DFT results

MnS$_{2}$ [P-3m1] was studied in r2SCAN+rVV10, where its net moment equals 1.0 μB per atom.
Ni$_{2}$PdPtCo$_{4}$ [Cmmm] (at 10 GPa) was studied in MVS, where its net moment equals 1.3 μB per atom.
Ba2OsBiO6 [R-3] was studied in PBEsol+SOC, where its net moment equals 0.3 μB per atom.
MnNa2O4Sn [P2/m, No. 10] (spins alternating (010) planes) was studied in r2SCAN, where its net moment equals 0.0 μB per atom.
Within r2SCAN, BiFeCu [P4/nmm] (+1.6% uniaxial strain parallel to [001]) is found to have a net moment of 0.9 μB per atom.
FeLiI$_{4}$ [P2/m] (alternating spin-up and spin-down (010) planes) was studied in rev-vdW-DF2, where its net moment equals 0.0 μB per atom.
C2Fe2Sm [I4/mmm, No. 139] (+3% biaxial strain in the (100) plane) was studied in r2SCAN (remark: doubtful), where its net moment equals 0.9 μB per atom.
Within LDA, inverse Heusler Fe2CoSi [F-43m] (+3% biaxial strain in the (001) plane, other dimensions held) is found to have a net moment of 1.2 μB per atom. In the lab, unstrained Fe2CoSi (F-43m) shows a saturation moment per atom of 1.3 μB (polycrystal, 1.8 K, SQUID magnetometry).